Computed values

Q: What does DFT-HSE06 give for LaGaN2 (I-42d, tetragonal)?
A: The V/N is 14.5 Å3/atom.

Q: What does r2SCAN+rVV10 give for RbTlSb2Te4 (P2/m, monoclinic)?
A: The V/N is 35.2 Å3/atom.

Task: estimate the DFT-r2SCAN result for Cs2AgGeCl5 (Cm, monoclinic).
Answer: V/N 31.9 Å3/atom

Q: What does DFT-r2SCAN give for Pb2PoO3(TeO3) (P21)?
A: The V/N is 17.6 Å3/atom.

Q: What does DFT-HSE06 give for CaPbF4 (Fd-3m, cubic)?
A: The V/N is 15.6 Å3/atom.

Q: What does DFT-r2SCAN give for Li3WO3N (I-43m, cubic)?
A: The V/N is 9.0 Å3/atom.

Q: What does DFT-r2SCAN give for CsSnO(BO3) (P-62m, hexagonal)?
A: The V/N is 14.3 Å3/atom.

Task: estimate the r2SCAN+rVV10 result for Sc2NCl (P63/mmc).
Answer: V/N 14.6 Å3/atom

Task: estimate the DFT-r2SCAN result for ThVN3 (Ima2, orthorhombic).
Answer: V/N 11.8 Å3/atom

Q: What does DFT-r2SCAN give for NaCl-type ThGe?
A: The V/N is 28.3 Å3/atom.
When it is measured, the volume is 27.72 Å³/atom (diffraction).

Q: What does DFT-r2SCAN give for CsRb3AgSb (Cmcm, orthorhombic)?
A: The V/N is 44.2 Å3/atom.

Task: estimate the r2SCAN+rVV10 result for Hf3Ni3Sb4 (I-43d, cubic).
Answer: V/N 18.3 Å3/atom

Task: estimate the DFT-r2SCAN result for Cs2Pb2Si4O11 (C2, monoclinic).
Answer: V/N 18.2 Å3/atom

Task: estimate the r2SCAN+rVV10 result for YTeI (Pmmn, orthorhombic).
Answer: V/N 38.0 Å3/atom

Q: What does r2SCAN+rVV10 give for GaAlS3 (Cc, monoclinic)?
A: The V/N is 21.4 Å3/atom.

Task: estimate the DFT-HSE06 result for BaPtSe (P213).
Answer: V/N 26.4 Å3/atom

Task: estimate the r2SCAN+rVV10 result for Sr2As (R-3m, rhombohedral).
Answer: V/N 44.3 Å3/atom

Q: What does r2SCAN+rVV10 give for Pb3I2Cl4 (P-3m1)?
A: The V/N is 33.4 Å3/atom.

Q: What does DFT-r2SCAN give for HfAs (P6_3/mmc, hexagonal)?
A: The V/N is 20.2 Å3/atom.

Task: estimate the r2SCAN+rVV10 result for BaPbF6 (P1, triclinic).
Answer: V/N 15.0 Å3/atom
In experiments on BaPbF6 (R-3m), the volume is 15.08 Å³/atom (diffraction).

Q: What does DFT-r2SCAN give for Ba2Be(PO4)2 (Pc)?
A: The V/N is 14.4 Å3/atom.

Task: estimate the DFT-r2SCAN result for ScZr (Pm-3m).
Answer: V/N 23.6 Å3/atom

Q: What does r2SCAN+rVV10 give for NaYZnSe3 (Cmcm, orthorhombic)?
A: The V/N is 24.5 Å3/atom.

Q: What does DFT-r2SCAN give for BaBi2O4 (C2/m)?
A: The V/N is 21.5 Å3/atom.

Task: estimate the optB86b-vdW result for Ti2NS2I (P2_1/m, monoclinic).
Answer: V/N 20.6 Å3/atom

Q: What does r2SCAN+rVV10 give for Cs2Zn3GaSb4 (C222, orthorhombic)?
A: The V/N is 30.2 Å3/atom.

Q: What does r2SCAN+rVV10 give for V2O5 (P4/nmm, tetragonal)?
A: The V/N is 12.4 Å3/atom.
When V2O5 (Pmmn) is measured, the volume is 12.80 Å³/atom (292 K, diffraction).

Q: What does DFT-r2SCAN give for PaNi2 (Fd-3m, cubic)?
A: The V/N is 14.7 Å3/atom.

Q: What does DFT-r2SCAN give for CsLaHg2Cd2 (P6_3/mmc, hexagonal)?
A: The V/N is 34.0 Å3/atom.

Task: estimate the DFT-r2SCAN result for Li2Be3Si (P6_3/mmc, hexagonal).
Answer: V/N 11.1 Å3/atom

Task: estimate the r2SCAN+rVV10 result for SrHg2O2 (C2/m, monoclinic).
Answer: V/N 21.0 Å3/atom

Q: What does DFT-r2SCAN give for FrV3O6(TeO3)2 (P63)?
A: The V/N is 14.6 Å3/atom.